First-principles data

- monoclinic PtCoSi2 in #4, (001) biaxial strain, ε = -1%: DFT (PBE) a 4.541 Å, b-axis lattice constant 4.629 Å, unit-cell parameter c 4.877 Å, theoretical density 10.05 g/cc, average nearest-neighbor distance 2.361 Å, minimum first-shell distance around Pt 2.432 Å
- tetragonal CdAl2 in #139: rev-vdW-DF2 heat of formation 0.11 eV per atom
- tetragonal ordered AlP0.5As0.5 in #115: PET-OMat-S (machine-learned potential) lowest zone-centre optic mode frequency (negative when imaginary) 117.3 1/cm
- monoclinic Ga7As3Sb4 in #8: PET-OMAD-S (machine-learned potential) heat of formation -0.19 eV per atom
- SnPbO2, atomically thin sheet, uniaxial Δa/a0 = +1.5% at fixed transverse dimensions, with a the shortest lattice vector: HSE06 hybrid DFT (remark: doubtful) conduction band minimum below the vacuum level 3.04 eV
- monoclinic Zn2CdMgTe4 in #8, (001) biaxial strain, ε = -1.5%: DFT (PBEsol) ΔE vs. the undeformed cell 2.862 meV per atom, mean biaxial stress (tension positive) -0.953 GPa
- CaNb2O6 in P42/mnm: rSCAN conduction-band effective mass 2.19 m0
- tetragonal HfBaSb2S2 in #99: PET-MAD-S 1.6 (machine-learned potential) lowest zone-centre optic mode frequency (negative when imaginary) -112.2 1/cm
- wurtzite GaN in P63mc, +3% biaxial strain in the (11-20) plane: GFN1-xTB (tight binding) ΔE vs. the undeformed cell 13.84 meV per atom, mean biaxial stress (tension positive) 5.472 GPa
- KBiNb2O6 in Fm-3m: r2SCAN meta-GGA heat of formation -2.28 eV per atom
- monoclinic Ga3AlInSb5 in #6, uniaxial [001] strain of +2%: DFT (PBEsol) calculated electronic band gap 0.00 eV
- monoclinic CuNa2F4 in #14, uniaxial [010] strain of +1%: DFT (PBE) V/N 13.0 Å^3/atom [observed: unstrained CuNa2F4 (P21/c): volume = 12.26 Å³/atom (diffraction)]
- tetragonal Co6WTi in #123: TPSS calculated electronic band gap 0.00 eV
- hexagonal MoZrS4 in #187, (0001) biaxial strain, ε = +3%: r²SCAN+rVV10 (remark: doubtful) density of electronic states g(E) within roughly 0.2 eV on either side of the Fermi level 0.174 states/eV per atom
- W3MoSe2Te6 in Pm: DFT-LDA (remark: doubtful: it includes the strain energy of another functional's geometry) heat of formation -0.22 eV per atom
- HfZr in P-6m2: PET-MAD-S 1.6 (machine-learned potential) (remark: without LO-TO splitting) maximum zone-center phonon frequency (no LO-TO splitting) 135 1/cm